First-principles data

r2SCAN predicts that Zn2MnSi [#225] (12 GPa) (remark: doubtful) has a N(E) within ~0.2 eV of EF of 0.526 states/eV per atom and an average electron speed at the Fermi level of 6.915 10⁵ m/s.
CHGNet 0.3.0 (machine-learned potential) gives WNbO4 [#65] (remark: doubtful: it relaxed to a cell whose proportions differ from the given one's by over 8%) a compression modulus of 162 GPa.
As measured, unstrained SrTiO3 (perovskite, Pm-3m) has a smallest direct gap of 3.75 eV (ellipsometry). GW (G0W0@PBE) gives tausonite (SrTiO3) (under uniaxial strain of -0.8% in the [110] direction) a calculated minimum direct band gap of 3.635 eV.
LAK gives Pb2TiSnO6 [#99] a directionally averaged hole effective mass (harmonic mean) of 0.718 m_e.
PBEsol gives PtAuIn4 [#166] (+1.5% isotropic strain within the (0001) plane) a N(E) within ~0.2 eV of EF of 0.358 states/eV per atom, a strain energy of 3.305 meV per atom and a mean in-plane stress σ∥ (positive = tensile) of 1.737 GPa.
PW91 gives TaInS2 [P-6m2] a N(E) within ~0.2 eV of EF of 0.370 states/eV per atom and an average electron speed at the Fermi level of 5.063 10⁵ m/s.
As measured, YTiO3 (Pnma) has an ordered moment of 0.753 μB (for Ti, the component along the 7.6 Å axis, at 2 K, by neutron diffraction, on a powder). PBEsol+U gives YTiO3 [#221] (using the YAlO3 cell parameters) a N(E) within ~0.2 eV of EF of 0.326 states/eV per atom and a largest local magnetic moment (spin contribution) of 0.000 μ_B.
PBEsol+U gives NaY2FeO6 [#148] (+3% uniaxial deformation along [0001], cell otherwise fixed) a magnetization M of 0.3 μ_B/atom.
r²SCAN+D3(BJ) predicts that TiSiP2I2 [#6] (0.5 GPa) has a cell length a of 6.386 Å, a b of 3.553 Å, a lattice parameter c of 6.775 Å, a ρ_calc of 4.233 g cm⁻³, a ⟨dNN⟩ of 2.454 Å and a smallest first-neighbour distance of titanium of 2.447 Å.
PBE+D3(BJ) gives InGaSSe [R3m] (-0.8% biaxial strain in the (0001) plane) a strain energy of 1.114 meV per atom and a mean in-plane stress σ∥ (positive = tensile) of -0.823 GPa.
r²SCAN+D3(BJ)-ATM gives Al5GaP6 [#157] (-1.6% isotropic strain within the (0001) plane) a volume of 20 Å^3/atom.
PBE gives Cs2LiVS4 [Fddd] an electron effective mass m* of 1.70 m_e.
PET-OMat-S (machine-learned potential) gives Hf4In2CN [P-3m1] a min. optical phonon freq. at Γ (imag. as negative) of 45.21 1/cm.
revPBE gives CoNiSi [#216] a N(E) within ~0.2 eV of EF of 1.539 states/eV per atom, an average electron speed at the Fermi level of 1.953 10⁵ m/s, a degree of spin polarisation around EF of -64.94 % and a largest local magnetic moment (spin contribution) of 1.265 μ_B.
SevenNet-l3i5 (machine-learned potential) gives Ba4Ti3O10 [#64] a volume of 14 Å^3/atom.
PET-OMAD-S (machine-learned potential) predicts that K3TaO8 [#121] (-0.75% isotropic strain within the (001) plane) has a volume of 15 Å^3/atom.